Computed values

Within PBE, Co2GaAl in P4/mmm (+3% uniaxial strain along [110]) is found to have a volume per atom of 12.0 Å³ per atom. KCsClI in P4/mmm (at 0.5 GPa) was studied in PET-MAD-S 1.6+D3(BJ) (machine-learned potential), where its volume per atom equals 43.7 Å³ per atom. Within LDA, Sn2S3Se in Cm (at 6 GPa) is found to have a volume per atom of 20.0 Å³ per atom. Within PBEsol, YIn2AlO6 in R3 (+1.6% uniaxial strain along [0001]) is found to have a volume per atom of 12.0 Å³ per atom. Ru4CuAl5 in P-6m2 was studied in LDA, where its volume per atom equals 13.4 Å³ per atom. Within MACE-MPA-0 (machine-learned potential), Lu2YSc3O9 in P3m1 is found to have a volume per atom of 12.2 Å³ per atom. Sr2AlNbO6 in P4/mmm (-1.6% biaxial strain in the (001) plane) was studied in CHGNet 0.3.0+D3(BJ) (machine-learned potential), where its volume per atom equals 12.0 Å³ per atom. M'-type YTaO4 was studied in PET-OMAD-S (machine-learned potential), where its volume per atom equals 12.1 Å³ per atom. Experiment gives YTaO4 (P2/c) a volume of 12.21 Å³/atom (diffraction). Ga3PAs2 in P63mc (-0.8% biaxial strain in the (10-10) plane) was studied in PBEsol, where its volume per atom equals 21.5 Å³ per atom. Within r2SCAN, HfSO5 in Pnma is found to have a volume per atom of 15.8 Å³ per atom. Ta in Im-3m (at 6 GPa) was studied in PBEsol, where its volume per atom equals 17.2 Å³ per atom. When Ta (Im-3m) at ambient pressure is measured, the volume is 18.01 Å³/atom (diffraction). Within PBE, ZnSnO3 in R3c (-2.4% biaxial strain in the (0001) plane) is found to have a volume per atom of 11.4 Å³ per atom.